In experiments on PbMoO4 (I41/a), the shear modulus is 24.5 GPa (wulfenite, single crystal, 298 K, isotropic average), the Young's modulus is 66 GPa, the Poisson's ratio is 0.342 (298 K, Hill average from single-crystal elastic constants, ultrasonic pulse), the C11 is 108 GPa (experiment of Gabrielyan 1975), the C12 is 68.3 GPa (single crystal) and the C13 is 52.8 GPa (single crystal).
Task: estimate the rev-vdW-DF2 result for wulfenite (PbMoO4) (I41/a).
Answer: shear modulus (isotropic average) 26.5 GPa, Young's modulus of a randomly oriented polycrystal 70.8 GPa, ν (polycrystalline) 0.337, single-crystal elastic constant C11 110 GPa, single-crystal elastic constant C12 67.2 GPa and single-crystal elastic constant C13 52.0 GPa